Simulation summary

LiBiPb2O6 in R3 was studied in PBEsol, where its lattice parameter along the a axis equals 5.761 Å, its c equals 14.58 Å, its mass density equals 8.636 g/cm^3, its ⟨d_NN⟩ equals 2.174 Å, its min. O–1NN distance equals 2.141 Å and its maximum first-shell bond length around oxygen equals 2.390 Å.
Within r2SCAN+D3(BJ), Ga8Se5S3 in P3m1 (+1% biaxial strain in the (0001) plane) is found to have a lattice parameter along the a axis of 3.726 Å, a c of 31.63 Å, a mass density of 4.580 g/cm^3, a ⟨d_NN⟩ of 2.413 Å, a min. Se–1NN distance of 2.447 Å and a maximum first-shell bond length around selenium of 2.448 Å.
ZrTi3O8 in C222, #21 was studied in PBE, where its lattice parameter along the a axis equals 5.444 Å, its lattice parameter b equals 10.02 Å, its c equals 5.451 Å, its mass density equals 4.053 g/cm^3, its ⟨d_NN⟩ equals 1.954 Å and its min. O–1NN distance equals 1.924 Å.
MoAsI in P-6m2 was studied in rev-vdW-DF2, where its lattice parameter along the a axis equals 3.411 Å, its c equals 12.88 Å, its mass density equals 7.618 g/cm^3 and its ⟨d_NN⟩ equals 2.682 Å.
Within PBE, CoAg2Al5 in P-3m1, #164 (-0.8% uniaxial deformation along [0001]) is found to have a lattice parameter along the a axis of 2.873 Å, a c of 17.49 Å, a mass density of 5.440 g/cm^3, a ⟨d_NN⟩ of 2.694 Å, a min. Al–1NN distance of 2.438 Å and a maximum first-shell bond length around aluminum of 2.873 Å.
InGaAsI in P-6m2, #187 was studied in rev-vdW-DF2, where its lattice parameter along the a axis equals 4.066 Å, its c equals 19.52 Å, its mass density equals 4.592 g/cm^3 and its ⟨d_NN⟩ equals 2.774 Å.
MoCo2B4 in Immm, #71 was studied in PBE, where its lattice parameter along the a axis equals 3.024 Å, its lattice parameter b equals 3.066 Å, its c equals 12.44 Å, its mass density equals 7.402 g/cm^3 and its ⟨d_NN⟩ equals 1.936 Å. In experiments on it, a = 3.018, b = 3.079, c = 12.57 Å (diffraction, on the paper's own axes).
Within PBEsol, FeNiTe2 in P-3m1, #164 is found to have a lattice parameter along the a axis of 3.894 Å, a c of 5.218 Å, a mass density of 8.958 g/cm^3, a ⟨d_NN⟩ of 2.578 Å, a min. Te–1NN distance of 2.567 Å and a maximum first-shell bond length around tellurium of 2.633 Å.